DFT results

Measurements on Li2ZnGe (F-43m) find a volume of 14.28 Å³/atom (diffraction). We ran r2SCAN+D3 on Li2ZnGe (F-43m, #216) and found that its volume is 14 Å³/atom.
In experiments on MoI2 (Cmce), the volume is 34.64 Å³/atom (diffraction). We ran AM05 on MoI2 (Cmce) (remark: it relaxed far from the starting structure) and found that its volume is 40 Å³/atom.